Task: estimate the r²SCAN result for strontia (P-3m1, No. 164).
Answer: heat of formation -2.94 eV/atom
In the lab, SrO (Fm-3m) shows a formation enthalpy of -592 kJ/mol (298 K, Kubaschewski thermochemical tables).

Q: What does the study of doping limits (r2SCAN, against HSE06's band edges) give for Sc<sub>3</sub>Al<sub>5</sub>O<sub>12</sub> (Ia-3d, No. 230)?
A: The n-type doping limit below the CBM is -0.12 eV and the lowest Fermi level attainable by p-type doping, referenced to the VBM is 1.24 eV.

Q: What does HSE give for La2HfO5 (Pnma)?
A: The calculated E<sub>g</sub> is 5.30 eV.

Task: estimate the the study of doping limits (r2SCAN+rVV10, against HSE06's band edges) result for aluminum thiophosphate (P-42c, No. 112).
Answer: lowest Fermi level attainable by p-type doping, referenced to the VBM 0.04 eV

Task: estimate the r2SCAN+rVV10 result for the (115) surface of Cs2AgAsTe4 (Fddd).
Answer: surface energy σ 0.26 J/m²

Task: estimate the HSE result for potassium triniobate (Pmmn, No. 59).
Answer: magnetic moment 0.00 μB per atom

Q: What does r2SCAN+rVV10 give for ordered Rb<sub>3.5</sub>Li<sub>0.5</sub>Hf<sub>11</sub>Te<sub>24</sub> (P1, No. 1)?
A: The V/N is 34.0 Å^3/atom.

Task: estimate the r2SCAN+rVV10 result for KLa<sub>3</sub>Ga<sub>4</sub> (Pmmn, No. 59).
Answer: calculated E<sub>g</sub> 0.00 eV